alpha-Cs₃Sb₂Cl₉ [P321, trigonal] / PBE0@PBE / computed bandgap: 3.75 eV; vs measured: optical gap 2.86 eV (single crystal, 295 K, UV-vis absorption edge)
Cd₅HgTe₆ [C2/m, monoclinic], at a pressure of 3 GPa / GGA-PBE / cell volume per atom: 27.7 Å3/atom